Na2S (disodium sulfide) (Fm-3m, cubic) by rSCAN (remark: doubtful; without LO-TO splitting) -> top optical phonon 234 cm⁻¹
NbMoN2 (P-6m2, hexagonal) by LDA (remark: doubtful: it includes the strain energy of another functional's geometry) -> energy of formation -1.04 eV per atom
layered lithium niobite by PBE -> static permittivity 15.8
tetragonal silicon disulfide (I-42d, tetragonal) by PET-MAD-S 1.6 (machine-learned potential) -> volume 22.4 Å³ per atom [experiment: volume 21.34 Å³/atom (diffraction)]
Pb2SSe (P4/mmm, tetragonal), under uniaxial strain of +3% in the [001] direction, other dimensions fixed by WC -> lowest optical phonon at the zone centre (negative if imaginary) -50.47 cm⁻¹
BaAg2Se2 (I4/mmm, tetragonal) by PBE -> volume 25.5 Å³ per atom
rock salt strontium selenide (Fm-3m, cubic), at a pressure of 1 GPa by GW (G0W0 from PBE) -> theoretical smallest direct gap 4.150 eV [experiment: SrSe (NaCl structure, Fm-3m) at ambient pressure: smallest direct gap 4.47 eV (2 K, at X)]
Ta3WC4 (C2/m, monoclinic), +3% isotropic strain within the (001) plane by r2SCAN -> density of states within about 0.2 eV of the Fermi level 0.369 states/eV per atom, energy relative to the unstrained cell 40.93 meV/atom, mean in-plane stress, positive in tension 18.90 GPa